DFT results

Compound; Space group; Theory; Remark; Result; measured
Rb2LiScBr6; Fm-3m; diffusion Monte Carlo on cohesion (with LDA's fixed nodes); -; atomisation energy per atom calculated with diffusion QMC 3.62 eV/atom; -
KB3C; Pnma; DFT-HSE06; -; calculated minimum direct band gap 1.97 eV; -
(NH4)2NaVF6; Fm-3m; DFT-r2SCAN; -; "mass density 2.54 g/cm3; signed distance to the hull of all other phases (positive above) 8 meV atom⁻¹; cohesion energy 3.89 eV/atom"; -
Ga8O11; P21/m; DFT-r2SCAN; -; magnetic moment 0.00 μB/atom; -
Li4HgS3; P4/mmm; TASK; -; calculated difference between the minimum direct gap and the fundamental gap with the TASK functional 0.29 eV; -
Y3Zn3N5; R3m; DFT-HSE06; -; calculated E_gap 1.63 eV; -
CuTaTe3; Pnma; DFT-HSE06; -; calculated E_gap 0.00 eV; -
Sc2ZrAg; P4/mmm; DFT-r2SCAN; -; enthalpy of formation -0.12 eV/atom; -
AlTeBr; P21/c; G₀W₀@r²SCAN (with r²SCAN's spin-orbit coupling added); -; "calculated minimum direct band gap (G0W0+SOC) 4.31 eV; calculated energy difference between the lowest direct and fundamental quasiparticle gaps (G₀W₀ including spin–orbit coupling) 0.00 eV"; -
Ca2BN2Cl; R-3m; r²SCANh; -; calculated E_gap 4.20 eV; Ca2BN2Cl (Pnma): band gap = 3.99 eV (powder, diffuse reflectance)
Cu2CrO4; I41/amd; DFT-r2SCAN; -; enthalpy of formation -1.30 eV/atom; -
Ag2Cr3(P2S6)S4; C2; r²SCAN+rVV10; the magnetic order is undecided; magnetic moment 0.12 μB/atom; -